Calculated properties

With MACE-MPA-0 (machine-learned potential), we obtain for MnCo4 [R-3m] a mean atomic volume of 10.8 Å³/atom.
With DFT (PBEsol), we obtain for Pt [Fm-3m] an elastic constant C44 of 78.36 GPa, a νH of 0.393, a polycrystalline longitudinal sound velocity of 4.197 km/s, a polycrystalline transverse sound velocity of 1.764 km/s and a Debye temperature derived from elastic moduli of 240.8 K. In experiments on it, the C44 is 76.5 GPa (single crystal, 300 K), the Poisson's ratio is 0.39, the longitudinal speed of sound is 3.96 km/s (298 K), the transverse speed of sound is 1.67 km/s (298 K) and the Debye temperature is 225 K (average value).
With DFT (PBE), we obtain for Te2SeO9 [P-3m1, trigonal] (external pressure of 16 GPa) a theoretical density of 5.398 g/cm³ and a relative volume variation of -10.03 %.
Calculations on KLiS2 [P63/mmc] with DFT (PBEsol) (remark: without LO-TO splitting) yield a top zone-centre optical mode of 423 cm⁻¹.
With PET-OMat-S (machine-learned potential), we obtain for AgInSSe [R3m] (remark: without LO-TO splitting) a top zone-centre optical mode of 211 cm⁻¹.
Calculations on zinc-blende gallium mononitride [F-43m, cubic] (external pressure of 6 GPa) with SevenNet-0 (machine-learned potential) yield a mean atomic volume of 11.4 Å³/atom. Experiment gives GaN (P63mc) at ambient pressure a volume of 11.52 Å³/atom (diffraction).
With DFT (LDA), we obtain for SrAgAs [P63/mmc] (-1.2% uniaxial strain along [1-100]) a strain energy per atom of 1.273 meV atom⁻¹ and a uniaxial normal stress (compression negative) of -1.433 GPa.
Calculations on ferroelectric lithium metatantalate with DFT (PBE) yield a calculated bandgap of 3.67 eV. When it is measured, the band gap is 4.7 eV.
Calculations on PbGeO4 [Cmmm, orthorhombic] with DFT (r2SCAN) (remark: doubtful: so small a gap may close between the k-points) yield a calculated bandgap of 0.06 eV.
With DFT (PBEsol), we obtain for AlGa2As3 [Imm2, orthorhombic] (remark: doubtful) a static dielectric constant of 14.5.
Calculations on NbTa2N3 [Cm, monoclinic] ((001) in-plane biaxial strain of -1.6%) with DFT (PBE) yield a strain energy per atom of 12.96 meV atom⁻¹ and an average in-plane normal stress (+ tensile, − compressive) of -12.03 GPa.
Calculations on SnHfS4 [Imma, orthorhombic] with AM05 yield a me* of 0.20 m_0.